- Ni₄GeSn [P6̄m2]: AM05 average volume per atom 12.6 Å^3/atom
- VBiO₄ [P4/nbm], [100] axis strained uniaxially by +2.4%: MACE-MPA-0 (machine-learned potential) average volume per atom 13.2 Å^3/atom; vs measured: unstrained VBiO4 (Pbcn): volume = 13.51 Å³/atom (diffraction)
- PbSc₃C [Pm3̄m]: WC average volume per atom 18.4 Å^3/atom
- Ni5PdGe2Si [Amm2], at 3 GPa: DFT-PBEsol average volume per atom 11.8 Å^3/atom
- MgZnO2 [P3m1], +0.8% uniaxial strain along [0001]: DFT-PBE average volume per atom 12.3 Å^3/atom
- CuSc₂S₄ [I4/mmm]: SevenNet-0 (machine-learned potential) average volume per atom 18.8 Å^3/atom
- Pb₃Sn [P3m1], P = 1 GPa: DFT (LDA) average volume per atom 36.8 Å^3/atom
- TaNi3GeSi3 [Pm], +0.75% biaxial strain in the (001) plane: DFT-PBEsol average volume per atom 13.3 Å^3/atom
- Pd₂SrP₂ [I4/mmm]: DFT (r2SCAN) average volume per atom 17.7 Å^3/atom; vs measured: volume = 17.48 Å³/atom (diffraction)
- SiC [P3m1]: DFT-PBEsol average volume per atom 10.7 Å^3/atom; vs measured: SiC (R3m): volume = 10.36 Å³/atom (diffraction)
- Al3GaS6 [R3]: DFT-PBEsol average volume per atom 17.3 Å^3/atom
- GaInPSb [Pmm2]: DFT (LDA) average volume per atom 26.2 Å^3/atom
- SnGeSi4 [P3m1]: DFT (r2SCAN) average volume per atom 22.8 Å^3/atom
- Zr3Si3N8 [P-6]: MACE-MPA-0 (machine-learned potential) average volume per atom 13.5 Å^3/atom
- LaAuIn [P-62m]: r²SCAN+SOC average volume per atom 25.3 Å^3/atom; vs measured: volume = 24.79 Å³/atom (diffraction)
- Mo₂WNbTa₂ [Cmm2], biaxial ε∥ = +1%, (100) plane: SevenNet-l3i5 (machine-learned potential) average volume per atom 17.1 Å^3/atom